monoclinic TiLi2O3, temperature: 300 by Boltzmann equation in the hybrid HSE06 -> HSE06-BTE ⟨κ_l⟩ at room temperature 2.72 W m-1 K-1, lowest directional lattice thermal conductivity at room temperature from the Boltzmann transport equation with HSE06 2.04 W m-1 K-1, κ_L,max/κ_L,min at room temperature (HSE06, BTE) 1.56, average phonon linewidth as a percentage of frequency at room temperature from a BTE calculation at the HSE06 level 7.83 % [experiment: thermal conductivity 3 W/(m K) (polycrystal, 300 K, laser flash diffusivity and heat capacity)]